First-principles data

PBE+D3(BJ) run on CuPt-ordered Ga₂PAs finished: lowest optical phonon at the zone centre (negative if imaginary) = 69.60 cm⁻¹
r²SCAN run on NaTlO (P6₃mc), +0.5% isotropic strain within the (0001) plane finished: volume = 20.2 Å³/atom
rev-vdW-DF2 run on SnZnO₂ (P4mm) finished: lattice constant a = 3.925 Å, lattice constant c = 13.35 Å, density = 5.233 g/cm³, mean distance to the nearest neighbour = 2.118 Å
revTPSS run on W₂N (I4₁/amd) finished: density of states within about 0.2 eV of the Fermi level = 0.570 states/eV per atom
MACE-MPA-0 (machine-learned potential) run on GeSi₃ (C2) (remark: without LO-TO splitting) finished: highest zone-center phonon frequency = 405 cm-1; vs experimental value: Si0.75Ge0.25 (diamond-type random alloy, Fd-3m): highest zone-centre phonon 502 cm⁻¹ (film, 300 K, Raman scattering)
r²SCAN+rVV10 run on PbSnO₂ (Cmc2₁) finished: mean electron effective mass = 0.29 m_e
HSE06 run on YScO₃ (P6₃/mmc), +3% isotropic strain within the (0001) plane finished: calculated smallest direct gap = 4.854 eV
MACE-MPA-0 (machine-learned potential) run on NbZrTi2O8 (Pmm2) finished: volume = 10.9 Å³/atom
MACE-MPA-0 (machine-learned potential) run on AgZr₂ (Fd-3m) finished: energy relative to the Cmmm structure = 10.95 meV/atom
PBE+U run on Ni5CdO8 (P1) finished: volume = 10.8 Å³/atom
rev-vdW-DF2 run on NbTiN2 (P4/mmm), +2% biaxial strain in the (100) plane finished: density of states within about 0.2 eV of the Fermi level = 0.480 states/eV per atom, mean Fermi velocity = 7.492 10⁵ m/s, energy relative to the unstrained cell = 13.90 meV/atom, mean in-plane stress, positive in tension = 10.92 GPa
PBEsol run on Sn₇Si₅ (P3m1) (remark: doubtful: the k-mesh, or the interpolation on it, may be too coarse) finished: density of states within about 0.4 eV of the Fermi level = 0.200 states/eV per atom
PBEsol run on RuNiAl2 (P4/mmm), -2% biaxial strain in the (110) plane finished: strain normal to the (110) plane = 1.227 %
PET-OMAD-S (machine-learned potential) run on Pt3Hg (Pm-3m), +0.8% biaxial strain in the (111) plane finished: volume = 16.1 Å³/atom
GFN1-xTB (tight binding) run on SiGe (Imm2), +1% biaxial strain in the (010) plane, other dimensions held finished: energy relative to the unstrained cell = 2.505 meV/atom, mean in-plane stress, positive in tension = 1.688 GPa
PBE run on InSe, freestanding sheet, both in-plane lattice constants changed by -2% finished: lowest optical phonon at the zone centre (negative if imaginary) = 34.81 cm⁻¹
GW (G0W0@LDA) run on RbSr2AsI2 (P-6m2) finished: calculated smallest direct gap = 1.349 eV
GW (G0W0@PBE) run on Al₂SeS (P-3m1) finished: calculated smallest direct gap = 3.286 eV
PBEsol run on TaMo₃Se₈, freestanding sheet finished: density of states within about 0.2 eV of the Fermi level = 0.453 states/eV per atom
PBE run on Ga₄Al₂N₅As (P3m1) finished: volume = 13.7 Å³/atom
PBE run on InCuGa₂O₄ (P-6m2), +1.6% biaxial (10-10) strain at constant perpendicular cell length finished: energy relative to the unstrained cell = 6.717 meV/atom, mean in-plane stress, positive in tension = 5.136 GPa
PBE run on Ti₃V₅C₄ (P3m1) finished: density = 5.306 g/cm³, mean distance to the nearest neighbour = 2.180 Å, lattice constant a = 2.950 Å, lattice constant c = 18.54 Å, mean distance from the V site to its first shell of neighbours = 2.606 Å
r²SCAN+D3(BJ) run on GaTe, freestanding sheet finished: electron affinity = 3.67 eV
LAK run on PdCu2AuSn2 (I4mm) (remark: doubtful: it includes the strain energy of another functional's geometry) finished: formation energy = -0.02 eV/atom
LDA run on In₃Sn₂ (Fmmm), +0.8% isotropic strain within the (001) plane (remark: doubtful) finished: energy relative to the unstrained cell = 0.438 meV/atom
PET-OMat-S (machine-learned potential) run on AgTlSe₂ (R-3m) finished: elastic Debye temperature = 157.8 K
PBE run on tetragonal perovskite PbTiO₃ finished: volume = 14.1 Å³/atom; vs experimental value: volume 12.66 Å³/atom (90 K, diffraction)
SevenNet-0 (machine-learned potential) run on LiNbWO₆ (R3) finished: volume = 12.3 Å³/atom; vs experimental value: LiNbWO6 (P-421m): volume 11.29 Å³/atom (diffraction)
TPSS run on W2Re (Fmmm), -1% biaxial strain in the (001) plane finished: density of states within about 0.2 eV of the Fermi level = 0.730 states/eV per atom, mean Fermi velocity = 6.959 10⁵ m/s
PBEsol run on 8H-SiC (P63mc), started as P63mc (form 1) finished: calculated band gap = 1.65 eV; vs experimental value: band gap 2.8 eV (8-layer polytype, optical)
PBE run on Sn₆Ge₃Si (R3m), +0.8% isotropic strain within the (0001) plane finished: calculated band gap = 0.00 eV
PBEsol run on Zn₃PSb (Pmm2), +2.4% isotropic strain within the (001) plane finished: lattice constant a = 4.045 Å, lattice constant b = 4.269 Å, lattice constant c = 6.093 Å, density = 5.506 g/cm³, mean distance to the nearest neighbour = 2.511 Å, shortest distance from Sb to its first shell of neighbours = 2.660 Å